Simulation summary

Co$_{3}$CdO$_{4}$ [P-4m2] by HSE06 (remark: not the ground state) → lowest optical phonon at the zone centre (negative if imaginary) 73.73 cm⁻¹
Zn$_{3}$Cd$_{2}$MgSe$_{6}$ [P3m1] by B3LYP → calculated band gap 2.00 eV
1T-HfS$_{2}$ [P-3m1], +1.5% shear strain between [1-100] and [11-20] by r2SCAN+rVV10 → energy relative to the unstrained cell 0.975 meV/atom, shear stress 0.931 GPa
Sr$_{3}$SbBr$_{3}$ [Pm-3m] by PET-MAD-S 1.6 (machine-learned potential) → volume 37.7 Å³ per atom
HfLi$_{2}$Ca$_{2}$Se$_{5}$ [C2/m] by r2SCAN+D3(BJ) → hole mass (harmonic mean over directions) 0.427 m_e
ordered LuI$_{0.5}$Cl$_{0.5}$Br$_{2}$ [P1] by rVV10 → energy of formation -2.09 eV per atom
SnHgYb [P6$_{3}$mc], +1% biaxial strain in the (0001) plane by MACE-MPA-0 (machine-learned potential) → lowest optical phonon at the zone centre (negative if imaginary) 55.29 cm⁻¹
CuAl2-type In$_{2}$Cu [I4/mcm] by r2SCAN → lowest optical phonon at the zone centre (negative if imaginary) 69.50 cm⁻¹
Li$_{3}$ClI$_{2}$ [Imm2], -1.5% biaxial strain in the (001) plane by r2SCAN → lowest optical phonon at the zone centre (negative if imaginary) 43.38 cm⁻¹, mean electronic relative permittivity 2.911, long-wavelength refractive index (mean over directions) 1.706
NaCl-type MgSe by PBE0 → calculated band gap 3.32 eV [measured: MgSe (zincblende, F-43m): band gap = 4.0 eV]
Fe3PdO [Pm-3m] by PBEsol → elastic constant C44 80.81 GPa, largest spin moment on one atom 2.416 μB, Poisson's ratio (Hill average) 0.321, longitudinal speed of sound in a polycrystal 6.041 km/s, transverse speed of sound in a polycrystal 3.105 km/s, elastic Debye temperature 463.9 K
L10 PtFe [P4/mmm], +3% uniaxial strain along [100] by PBEsol → density of states within about 0.2 eV of the Fermi level 0.683 states/eV per atom, mean Fermi velocity 4.844 10⁵ m/s, spin polarisation near the Fermi level -40.83 %, largest spin moment on one atom 2.943 μB, uniaxial stress, positive in tension 8.250 GPa [measured: PtFe (P4/mmm): ordered moment = 2.8 μB (for Fe, by neutron diffraction, on a bulk sample)]